Simulation summary

When RbBe₂F₅ [P31m] is calculated with r2SCAN+rVV10, the cell volume per atom is 13.0 Å3/atom. When RbBe2F5 (P1) is measured, the volume is 14.31 Å³/atom (diffraction). We ran GGA-PBE on CsScSn2S6 [P-31m] and found that its cell volume per atom is 31.6 Å3/atom. We ran r2SCAN meta-GGA on MnFeSe2 [I-42d] and found that its cell volume per atom is 23.6 Å3/atom. We ran r2SCAN+rVV10 on Cu₂Fe₂S₃ [Cmcm] and found that its cell volume per atom is 19.2 Å3/atom. We ran GGA-PBE on NiSn [P63/mmc] and found that its cell volume per atom is 17.6 Å3/atom. Experiment gives NiSn (P63/mmc) a volume of 18.18 Å³/atom (diffraction). When Mg₂BeSe₃ [Cmc2₁] is calculated with r2SCAN meta-GGA, the cell volume per atom is 22.9 Å3/atom. When YRuO3 [Pnma] is calculated with r2SCAN+rVV10, the cell volume per atom is 11.3 Å3/atom. We ran r2SCAN meta-GGA on Al₄SiC₄ [P6₃mc] and found that its cell volume per atom is 11.2 Å3/atom. Experiment gives it a volume of 11.20 Å³/atom (298 K, diffraction). We ran r2SCAN meta-GGA on IrB2 [P63/mmc] and found that its cell volume per atom is 9.5 Å3/atom. When Cs₆AgSbTe [P-6] is calculated with r2SCAN+rVV10, the cell volume per atom is 52.2 Å3/atom. We ran r2SCAN meta-GGA on LuBiF6 [Pmn21] and found that its cell volume per atom is 12.9 Å3/atom. When NbTeSe [P6₃mc] is calculated with r2SCAN+D4, the cell volume per atom is 25.2 Å3/atom. When Rb₂CuBeCl₆ [Pc] is calculated with r2SCAN+rVV10, the cell volume per atom is 25.6 Å3/atom. We ran r2SCAN meta-GGA on MgInGaTe4 [R3m] and found that its cell volume per atom is 33.4 Å3/atom. We ran GGA-PBE on Am₃Ga₄Al₅ [P4/mmm] and found that its cell volume per atom is 19.8 Å3/atom. When NiScO₃ [R3] is calculated with r2SCAN+U, the cell volume per atom is 10.2 Å3/atom.